a learned potential, on a structure that the potential relaxed and DFT didn't predicts that K3BiOsVO8 (space group P1) has a volume by a learned potential, on a structure that it relaxed and DFT didn't of 16.15 Å³ per atom, a formation energy by a learned potential, on a structure that it relaxed and DFT didn't of -1.734 eV per atom and an energy above rivals by a learned potential, on a structure that it relaxed and DFT didn't of 86 meV per atom.
In the lab, Na6Si2O7 (phase not stated) shows a formation enthalpy of -3632 kJ/mol (298 K). a learned potential, on a structure that the potential relaxed and DFT didn't gives Na6Si2O7 (space group P-1) a volume by a learned potential, on a structure that it relaxed and DFT didn't of 13.64 Å³ per atom, a formation energy by a learned potential, on a structure that it relaxed and DFT didn't of -2.439 eV per atom and an energy above rivals by a learned potential, on a structure that it relaxed and DFT didn't of 60 meV per atom.
a learned potential, on a structure that the potential relaxed and DFT didn't predicts that V2Be4P3 (space group P-62m, #189) has a volume by a learned potential, on a structure that it relaxed and DFT didn't of 10.90 Å³ per atom, a formation energy by a learned potential, on a structure that it relaxed and DFT didn't of -0.223 eV per atom and an energy above rivals by a learned potential, on a structure that it relaxed and DFT didn't of 274 meV per atom.
In experiments on Sr5Sb3 (Pnma), the volume is 36.32 Å³/atom (130 K, diffraction). a learned potential, on a structure that the potential relaxed and DFT didn't gives Sr5Sb3 (space group P4/mmm, #123) a volume by a learned potential, on a structure that it relaxed and DFT didn't of 37.53 Å³ per atom, a formation energy by a learned potential, on a structure that it relaxed and DFT didn't of -1.006 eV per atom and an energy above rivals by a learned potential, on a structure that it relaxed and DFT didn't of 149 meV per atom.
Experiment gives GdOF (R-3m) a formation enthalpy of -1201 kJ/mol (powder, 298 K, oxide melt drop solution calorimetry). a learned potential, on a structure that the potential relaxed and DFT didn't gives GdOF (space group Pnma, #62) a volume by a learned potential, on a structure that it relaxed and DFT didn't of 12.21 Å³ per atom, a formation energy by a learned potential, on a structure that it relaxed and DFT didn't of -4.053 eV per atom and an energy above rivals by a learned potential, on a structure that it relaxed and DFT didn't of 91 meV per atom.
a learned potential, on a structure that the potential relaxed and DFT didn't gives Na3La3Mo20S46 (space group P1, #1) a volume by a learned potential, on a structure that it relaxed and DFT didn't of 18.86 Å³ per atom, a formation energy by a learned potential, on a structure that it relaxed and DFT didn't of -1.100 eV per atom and an energy above rivals by a learned potential, on a structure that it relaxed and DFT didn't of 40 meV per atom.
a learned potential, on a structure that the potential relaxed and DFT didn't predicts that K2SmCd6 (space group P6/mmm, #191) has a volume by a learned potential, on a structure that it relaxed and DFT didn't of 27.01 Å³ per atom, a formation energy by a learned potential, on a structure that it relaxed and DFT didn't of -0.072 eV per atom and an energy above rivals by a learned potential, on a structure that it relaxed and DFT didn't of 115 meV per atom.
a learned potential, on a structure that the potential relaxed and DFT didn't gives NaBe2VO5 (space group R3m, #160) a volume by a learned potential, on a structure that it relaxed and DFT didn't of 9.13 Å³ per atom, a formation energy by a learned potential, on a structure that it relaxed and DFT didn't of -2.590 eV per atom and an energy above rivals by a learned potential, on a structure that it relaxed and DFT didn't of 145 meV per atom.
When CaBi2 (Cmcm) is measured, the volume is 30.82 Å³/atom (diffraction). a learned potential, on a structure that the potential relaxed and DFT didn't predicts that CaBi2 (space group Fddd, #70) has a volume by a learned potential, on a structure that it relaxed and DFT didn't of 31.98 Å³ per atom, a formation energy by a learned potential, on a structure that it relaxed and DFT didn't of -0.548 eV per atom and an energy above rivals by a learned potential, on a structure that it relaxed and DFT didn't of 59 meV per atom.
a learned potential, on a structure that the potential relaxed and DFT didn't gives C20Sb3O2F5 (space group P1, #1) a volume by a learned potential, on a structure that it relaxed and DFT didn't of 13.24 Å³ per atom, a formation energy by a learned potential, on a structure that it relaxed and DFT didn't of -0.671 eV per atom and an energy above rivals by a learned potential, on a structure that it relaxed and DFT didn't of 38 meV per atom.
a learned potential, on a structure that the potential relaxed and DFT didn't predicts that LiNi2Bi (space group Fm-3m) has a volume by a learned potential, on a structure that it relaxed and DFT didn't of 14.12 Å³ per atom, a formation energy by a learned potential, on a structure that it relaxed and DFT didn't of -0.084 eV per atom and an energy above rivals by a learned potential, on a structure that it relaxed and DFT didn't of 139 meV per atom.
As measured, BiFeO3 (R3c) has a volume of 12.40 Å³/atom (10 K, diffraction). a learned potential, on a structure that the potential relaxed and DFT didn't gives BiFeO3 (space group Cmcm, #63) a volume by a learned potential, on a structure that it relaxed and DFT didn't of 11.92 Å³ per atom, a formation energy by a learned potential, on a structure that it relaxed and DFT didn't of -1.386 eV per atom and an energy above rivals by a learned potential, on a structure that it relaxed and DFT didn't of 82 meV per atom.
a learned potential, on a structure that the potential relaxed and DFT didn't predicts that Y2PtSn (space group Pmn21, #31) has a volume by a learned potential, on a structure that it relaxed and DFT didn't of 24.33 Å³ per atom, a formation energy by a learned potential, on a structure that it relaxed and DFT didn't of -1.056 eV per atom and an energy above rivals by a learned potential, on a structure that it relaxed and DFT didn't of 38 meV per atom.
a learned potential, on a structure that the potential relaxed and DFT didn't gives KMn5O10 (space group P42/mnm, #136) a volume by a learned potential, on a structure that it relaxed and DFT didn't of 13.84 Å³ per atom, a formation energy by a learned potential, on a structure that it relaxed and DFT didn't of -1.833 eV per atom and an energy above rivals by a learned potential, on a structure that it relaxed and DFT didn't of 112 meV per atom.
a learned potential, on a structure that the potential relaxed and DFT didn't gives CsLiO (space group P21/m) a volume by a learned potential, on a structure that it relaxed and DFT didn't of 19.11 Å³ per atom, a formation energy by a learned potential, on a structure that it relaxed and DFT didn't of -1.589 eV per atom and an energy above rivals by a learned potential, on a structure that it relaxed and DFT didn't of 36 meV per atom.
a learned potential, on a structure that the potential relaxed and DFT didn't gives NaBiSn2O6 (space group R-3) a volume by a learned potential, on a structure that it relaxed and DFT didn't of 14.16 Å³ per atom, a formation energy by a learned potential, on a structure that it relaxed and DFT didn't of -1.709 eV per atom and an energy above rivals by a learned potential, on a structure that it relaxed and DFT didn't of 102 meV per atom.
a learned potential, on a structure that the potential relaxed and DFT didn't predicts that RbMnF5 (space group Pmmn, #59) has a volume by a learned potential, on a structure that it relaxed and DFT didn't of 14.14 Å³ per atom, a formation energy by a learned potential, on a structure that it relaxed and DFT didn't of -2.620 eV per atom and an energy above rivals by a learned potential, on a structure that it relaxed and DFT didn't of 72 meV per atom.
a learned potential, on a structure that the potential relaxed and DFT didn't predicts that NaYSiSe4 (space group P21, #4) has a volume by a learned potential, on a structure that it relaxed and DFT didn't of 25.96 Å³ per atom, a formation energy by a learned potential, on a structure that it relaxed and DFT didn't of -1.347 eV per atom and an energy above rivals by a learned potential, on a structure that it relaxed and DFT didn't of 20 meV per atom.
a learned potential, on a structure that the potential relaxed and DFT didn't gives MgMn6In2Ga2Sn2 (space group P6/mmm, #191) a volume by a learned potential, on a structure that it relaxed and DFT didn't of 17.24 Å³ per atom, a formation energy by a learned potential, on a structure that it relaxed and DFT didn't of -0.090 eV per atom and an energy above rivals by a learned potential, on a structure that it relaxed and DFT didn't of 22 meV per atom.
a learned potential, on a structure that the potential relaxed and DFT didn't predicts that Mg2MnPI3 (space group Pmm2, #25) has a volume by a learned potential, on a structure that it relaxed and DFT didn't of 32.36 Å³ per atom, a formation energy by a learned potential, on a structure that it relaxed and DFT didn't of -0.940 eV per atom and an energy above rivals by a learned potential, on a structure that it relaxed and DFT didn't of 106 meV per atom.
a learned potential, on a structure that the potential relaxed and DFT didn't predicts that Li2BaSi4 (space group I-42m) has a volume by a learned potential, on a structure that it relaxed and DFT didn't of 22.91 Å³ per atom, a formation energy by a learned potential, on a structure that it relaxed and DFT didn't of -0.157 eV per atom and an energy above rivals by a learned potential, on a structure that it relaxed and DFT didn't of 151 meV per atom.
a learned potential, on a structure that the potential relaxed and DFT didn't gives Cs2NiHPO5 (space group Cc, #9) a volume by a learned potential, on a structure that it relaxed and DFT didn't of 17.07 Å³ per atom, a formation energy by a learned potential, on a structure that it relaxed and DFT didn't of -2.024 eV per atom and an energy above rivals by a learned potential, on a structure that it relaxed and DFT didn't of 47 meV per atom.
a learned potential, on a structure that the potential relaxed and DFT didn't predicts that TbMnMoO6 (space group C2/m, #12) has a volume by a learned potential, on a structure that it relaxed and DFT didn't of 11.39 Å³ per atom, a formation energy by a learned potential, on a structure that it relaxed and DFT didn't of -2.459 eV per atom and an energy above rivals by a learned potential, on a structure that it relaxed and DFT didn't of 161 meV per atom.
a learned potential, on a structure that the potential relaxed and DFT didn't predicts that LiFeGa2 (space group Fm-3m) has a volume by a learned potential, on a structure that it relaxed and DFT didn't of 13.15 Å³ per atom, a formation energy by a learned potential, on a structure that it relaxed and DFT didn't of -0.155 eV per atom and an energy above rivals by a learned potential, on a structure that it relaxed and DFT didn't of 108 meV per atom.